DFT results

At the r2SCAN level, trigonal Al3 As2 P1 (space group P3m1, #156) (+1.6% biaxial strain in the (0001) plane) shows a volume of 22.6 Å^3/atom.
At the optPBE-vdW level, Ta2P3 (space group P-6m2) (on the lattice of Mo2P3) shows an average DOS within approximately ±0.2 eV of the Fermi level of 0.616 states/eV per atom.
According to PBEsol, rhombohedral ordered Sr₀.₅Ca₀.₅BiO₃ (space group R3, #146) has a polycrystalline transverse sound velocity of 2.440 km/s and a Debye temperature derived from elastic moduli of 328.0 K.
At the PBEsol level, monoclinic sodium nickel zinc oxide (Na₂NiZnO₄) (space group P2/m, #10) (remark: without LO-TO splitting) shows a highest optical phonon frequency at Γ of 534 cm-1.
According to B1WC, rhombohedral magnesium telluride (MgTe) (space group R3m, #160) has a theoretical minimum direct energy gap of 3.248 eV. Experiment gives MgTe (F-43m) a band gap of 3.5 eV (quoted in the Experimental column of Table 1).
According to LDA, trigonal Bi2 Cl2 S1 Te1 (space group P3m1, #156) (remark: without LO-TO splitting) has a highest optical phonon frequency at Γ of 255 cm-1.
According to WC, rhombohedral yttrium chromium fluoride (YCrF₆) (space group R3̄, #148) (-3% biaxial strain in the (0001) plane) has a largest local spin magnetic moment μ_spin of 2.690 μ_B.
According to HSE06+BSE, PbBiO2Cl (space group Cmcm) has a n(589 nm) with excitonic effects of 2.572.
According to r²SCAN-L, orthorhombic hafnium niobium nitride (HfNbN) (space group Cmmm, #65) has an average DOS within approximately ±0.2 eV of the Fermi level of 0.554 states/eV per atom.
According to r2SCAN, tetragonal beryllium gallium aluminum telluride (BeGaAlTe₄) (space group I4̄, #82) (+0.8% biaxial strain in the (001) plane) has a lowest zone-center optical phonon frequency (negative if imaginary) of 73.18 cm-1.
According to PET-OMat-S (machine-learned potential), rhombohedral magnesium cadmium tungsten oxide (MgCd₂WO₆) (space group R3, #146) (remark: without LO-TO splitting) has a highest optical phonon frequency at Γ of 769 cm-1.
At the PBEsol level, SnSi3 (space group Pmmn) (-1.5% biaxial strain in the (010) plane) shows a lowest zone-center optical phonon frequency (negative if imaginary) of 67.09 cm-1.
According to PBEsol, monoclinic Ac1 K2 Sb1 Te4 (space group P2/m, #10) has a ΔH_f of -0.95 eV/atom.
At the HSE12 level, orthorhombic Ta-Co-Ir-Rh compound Ta₂Co₂Ir₃Rh (space group Fmmm, #69) (remark: without LO-TO splitting) shows a highest optical phonon frequency at Γ of 272 cm-1.
At the SOGGA11 level, monoclinic In3 Na3 S4 Se2 (space group C2/m, #12) shows a ΔH_f of -0.79 eV/atom.
At the HSE06 level, SrAg2PbCl6 (space group R-3) (+0.75% uniaxial strain along [1-100]) (remark: doubtful: the k-points may have missed a band edge, or a crossing of bands) shows a theoretical bandgap energy of 4.63 eV.
At the PBEsol level, cubic Ti-Cu-Ga compound TiCu₂Ga (space group F4̄3m, #216) shows a volume of 13.2 Å^3/atom.
According to PBEsol, orthorhombic CaH₂ (remark: without LO-TO splitting) has a highest optical phonon frequency at Γ of 1141 cm-1.
At the HISS level, monoclinic Ca-Mg-La compound Ca₅MgLa₄ (space group P2/m, #10) (remark: doubtful: the cell and its end members may not have kept one structure) shows an energy of mixing ΔE_mix (reference states: Ca₃La₂ and Mg₃La₂, both in space group R3̄m) of 5.315 meV per atom.
According to r²SCAN+D3(BJ), trigonal ordered In₀.₅Ga₀.₅Se (space group P3m1, #156) (at 1 GPa) has a lowest zone-center optical phonon frequency (negative if imaginary) of 22.09 cm-1.
According to PBEsol, tetragonal tantalum chromium ruthenium nitride (Ta₄CrRu₃N₄) (space group I4mm, #107) has a longitudinal sound velocity v_l (polycrystalline) of 6.308 km/s, a polycrystalline transverse sound velocity of 3.470 km/s and a Debye temperature derived from elastic moduli of 509.5 K.
According to Hartree-Fock, tetragonal Al1 As3 B2 (space group I4̄m2, #119) has a theoretical minimum direct energy gap of 7.268 eV.
At the vdW-DF3-opt2 level, trigonal ordered Al₀.₂₅Ga₀.₇₅OF (space group P3m1, #156) shows a volume of 11.6 Å^3/atom.
According to PBEsol, CdSiAsP (space group I212121) has a volume of 22.2 Å^3/atom.
At the HSE03 level, orthorhombic ordered Cd₀.₅Zn₀.₅Te (space group Pmn2₁, #31) shows a theoretical minimum direct energy gap of 1.567 eV.
At the PBEsol level, trigonal Nb-Ru-Mo compound Nb₂Ru₄Mo₃ (space group P3̄m1, #164) (remark: without LO-TO splitting) shows a highest optical phonon frequency at Γ of 226 cm-1.
According to r²SCAN+D4, monoclinic Au1 Ga1 O8 Se2 (space group C2/m, #12) has a ΔH_f of -0.80 eV/atom.
According to LDA, Zn2SnTe4 (space group I-4) has a bulk elastic modulus of 37 GPa.
At the r2SCAN level, CsScCdF6 (space group P312) shows a ΔH_f of -3.39 eV/atom.
According to r2SCAN, trigonal yttrium scandium nitride (YScN₂) (space group P3m1, #156) has a ΔH_f of -2.03 eV/atom.
At the BEEF-vdW level, Fe2CoGe (space group F-43m) shows a bulk elastic modulus of 185 GPa.
According to HSE06, trigonal rubidium lithium iridium iodide (Rb₂LiIrI₆) (space group P3̄m1, #164) has a theoretical bandgap energy of 2.76 eV.